| crystal | space group | system | theory | remark | result | expt. |
|---|---|---|---|---|---|---|
| CuAl2-type AgIn₂ | - | +1.6% (001) biaxial strain, out-of-plane dimension fixed | r²SCAN | doubtful: the k-mesh, or the interpolation on it, may be too coarse | shortest distance from Ag to its first shell of neighbours 2.870 Å; longest distance from Ag to its first shell of neighbours 3.001 Å | - |
| cubic La₆Rh₄Co₁₃ | Im-3m, #229 | - | GGA-PBE | - | lattice constant a 9.194 Å | - |
| tetragonal HfS₂ (hafnium(IV) sulfide) | P4₂/nmc, #137 | - | PBE0@PBE | - | theoretical band gap 2.17 eV | HfS2 (C6): band gap = 1.96 eV (indirect) |
| PdZnAl6 | Pmmm | -3% uniaxial strain along [100] | GGA-PBE | - | volume 15.7 Å³ per atom | - |
| orthorhombic ordered PbS₀.₂₅Se₀.₅Te₀.₂₅ | Pmmm, #47 | - | GGA-PBEsol | - | volume 28.9 Å³ per atom | - |
| orthorhombic MoPtNiAl₃ | Amm2, #38 | uniaxially strained by -1.2% along [100] | r²SCAN | - | volume 13.8 Å³ per atom | - |
| trigonal Te | P3221 | +3.6% uniaxial strain along [0001] | LDA | - | lowest optical phonon at the zone centre (negative if imaginary) 75.86 cm⁻¹ | - |
| K2Sr3La2O7 | Immm | +2.4% uniaxial strain along [100] | GGA-PBEsol | - | energy relative to the unstrained cell 3.641 meV/atom; uniaxial stress, positive in tension 2.794 GPa | - |
| tetragonal KLaZr₂O₆ | I-42m, #121 | - | r²SCAN | - | lattice constant a 5.746 Å; lattice constant c 8.416 Å; density 5.455 g/cm³; mean distance to the nearest neighbour 2.203 Å | - |
| orthorhombic CoB (cobalt monoboride) | Pnma, #62 | uniaxially strained by +2.4% along [010] | GGA-PBE | - | lattice constant a 5.125 Å; lattice constant b 3.138 Å; lattice constant c 3.900 Å; density 7.385 g/cm³; mean distance to the nearest neighbour 1.972 Å; shortest distance from Co to its first shell of neighbours 2.069 Å | CoB (Pnma): a = 5.25, b = 3.042, c = 3.956 Å (powder X-ray diffraction, on the paper's own axes); unstrained CoB (Pnma): density = 7.32 g/cm³ (theoretical density) |
| trigonal ordered In₀.₅Ga₀.₅As₀.₅Sb₀.₅ | P3m1, #156 | external pressure of 1.5 GPa | LDA | - | volume 27.0 Å³ per atom | - |
| hexagonal MgZnSi | P-6m2, #187 | - | PET-MAD-S 1.6 (machine-learned potential) | doubtful: it relaxed to a cell whose proportions differ from the given one's by over 8%; without LO-TO splitting | top optical phonon 356 cm⁻¹ | - |
| NbWTi2O8 | Cm | +1% biaxial strain in the (001) plane | LDA+U | - | density of states within about 0.4 eV of the Fermi level 0.202 states/eV per atom | - |
| rutile tin(IV) oxide | P4₂/mnm, #136 | biaxial ε_∥ = -2%, (001) plane | rigid-ion Morse (force field) | - | lowest optical phonon at the zone centre (negative if imaginary) 148.6 cm⁻¹ | - |
| tetragonal LiBiSe₂ | P4mm, #99 | - | r²SCAN | - | lowest optical phonon at the zone centre (negative if imaginary) 45.00 cm⁻¹ | - |
| TeSe2 | P43212 | - | GGA-PBE | - | theoretical band gap 0.53 eV | - |
| AlGaAs2 | P3m1 | - | GGA-PBEsol | doubtful | static permittivity 13.7 | - |
| rock-salt hafnium(III) nitride | - | - | LDA | - | density of states within about 0.2 eV of the Fermi level 0.295 states/eV per atom; mean Fermi velocity 11.16 10⁵ m/s; shear modulus (Hill average) 177.5 GPa; Young's modulus (Hill average) 447.0 GPa; elastic constant C11 692.9 GPa; elastic constant C12 117.8 GPa | shear modulus = 141 GPa (isotropic average), Young's modulus = 464 GPa (NaCl type), C11 = 679 GPa (295 K, neutron scattering), C12 = 119 GPa (295 K, neutron scattering) |
| tetragonal K₃BiNb₂O₉ | P4mm, #99 | - | GGA-PBE | doubtful | density of states within about 0.4 eV of the Fermi level 0.146 states/eV per atom | - |
| ilmenite-type lithium metaniobate | R-3, #148 | - | LDA | - | theoretical band gap 3.94 eV | LiNbO3 (R3c): band gap = 4.0 eV (approximate value) |
| MnCl₂ (manganous chloride) | - | atomically thin sheet | WC | - | hole mass (harmonic mean over directions) 1.053 m_e; mean in-plane Young's modulus of the sheet 34.10 N/m; largest spin moment on one atom 4.618 μB | - |
| trigonal LaScO₃ (lanthanum scandium oxide) | P3m1, #156 | - | MACE-MPA-0+D3(BJ) (machine-learned potential) | - | elastic constant C11 157.1 GPa; elastic constant C12 149.6 GPa; elastic constant C13 78.47 GPa; elastic constant C33 146.2 GPa; elastic constant C44 55.56 GPa | - |
| trigonal MgCu₃S₂Se₂ | P3m1, #156 | - | PET-OMAD-S (machine-learned potential) | - | energy of formation -0.36 eV per atom | - |
| NaTaSe3 | R3c | - | LDA | doubtful: the cell is unstable against strain in DFT | elastic constant C11 73.11 GPa; elastic constant C12 66.37 GPa; elastic constant C13 41.15 GPa; elastic constant C33 74.37 GPa; elastic constant C44 -18.96 GPa | - |
| rhombohedral BiSb₃S₂Te₄ | R3m, #160 | biaxial ε_∥ = -1.2%, (001) plane | HSE | doubtful: the step to a band edge, which was taken from another method's bands, may not hold here | theoretical band gap 0.00 eV | - |
| trigonal AlB₅N₆ | P3m1, #156 | uniaxially strained by -1% along [1-100] | GGA-PBE | - | mean transverse strain 0.128 % | - |
| trigonal ordered Ga₀.₅Al₀.₅N | P3m1, #156 | - | GGA-PBE | - | theoretical smallest direct gap 2.662 eV | - |
| rhombohedral LiAuF₆ (lithium hexafluoroaurate) | R-3, #148 | biaxial ε_∥ = +1.6%, (0001) plane | LDA | without LO-TO splitting | top optical phonon 619 cm⁻¹ | - |
| monoclinic Sc₅Al₂N₇ | C2/m, #12 | - | GGA-PBE | - | volume 10.7 Å³ per atom | - |
| GaSb (gallium(III) antimonide) | - | +3% (001) biaxial strain, out-of-plane dimension fixed | SevenNet-0 (machine-learned potential) | without LO-TO splitting | top optical phonon 167 cm⁻¹ | GaSb (F-43m): highest zone-centre phonon = 226 cm⁻¹ (by Raman scattering, on a bulk sample) |
| HfSi2C3 | Imm2 | - | GGA-PBE | - | density 6.132 g/cm³; mean distance to the nearest neighbour 1.838 Å; lattice constant a 2.854 Å; lattice constant b 3.140 Å; lattice constant c 16.36 Å; mean distance from the Hf site to its 2 nearest neighbours 2.138 Å | - |
| fcc elemental tantalum | - | - | GGA-PBE | doubtful: the cell is unstable against strain in DFT | elastic constant C11 100.7 GPa; elastic constant C12 223.4 GPa; elastic constant C44 55.83 GPa | - |